DFT results

intermetallic CoAgCu2 in C2/m, +3% biaxial strain in the (001) plane, other dimensions held | LDA | calculated band gap 0.0 eV
hafnium titanium vanadium nitride Hf2Ti2VN5 in I4mm | r2SCAN | calculated band gap 0.0 eV
scandium gallium nitride Sc2GaN3 in P-3m1, -1.5% biaxial strain in the (0001) plane | HSE06 | calculated band gap 1.9 eV
LaScO3 (lanthanum scandium oxide) in P3m1 | GW (G0W0 from PBEsol) | calculated band gap 5.4 eV [experiment: LaScO3 (Pnma): band gap = 6.0 eV (onset of optical conductivity)]
ordered InP0.25As0.75 in P-43m, +1.6% uniaxial strain along [111], other dimensions held | HSE06 | calculated band gap 0.3 eV
molybdenum chromium carbide MoCrC2 in P63/mmc, -2% biaxial strain in the (0001) plane | PBEsol | calculated band gap 0.0 eV
tetragonal strontium hafnium oxide | HSE06@PBE | calculated band gap 5.8 eV [experiment: SrHfO3 (cubic perovskite, Pm-3m): band gap = 6.1 eV]
SnGeO4 in Cmmm, +3% uniaxial strain along [001], other dimensions held | HSEsol | calculated band gap 2.3 eV